Calculated properties

MnTe [P6₃/mmc]
functional: rSCAN
calculated smallest direct gap: 0.816 eV
experimental value: smallest direct gap = 1.3 eV (NiAs type, approximate)

Nb₂SSe₃, two-dimensional crystal
functional: PBEsol
density of states within about 0.2 eV of the Fermi level: 0.800 states/eV per atom

fluorite-type NiSi₂
functional: AM05
remark: without LO-TO splitting
top optical phonon: 344 cm⁻¹

Ta₂ZrHf₃N₆ [C2]
functional: PET-OMAD-S (machine-learned potential)
lowest optical phonon at the zone centre (negative if imaginary): 116.5 cm⁻¹

1T-PtSe2 [P-3m1]
functional: vdW-DF-cx
bulk modulus: 60 GPa

Ga₃InS₄ [P3m1]
functional: LDA
calculated smallest direct gap: 0.960 eV

Si₄Ge₃Sn [P3m1]
functional: BLYP
density of states within about 0.2 eV of the Fermi level: 0.041 states/eV per atom

body-centered cubic Nb, at a pressure of 10 GPa
functional: SevenNet-0 (machine-learned potential)
volume: 17.4 Å³ per atom
experimental value: Nb (Im-3m) at ambient pressure: volume = 18.56 Å³/atom (diffraction)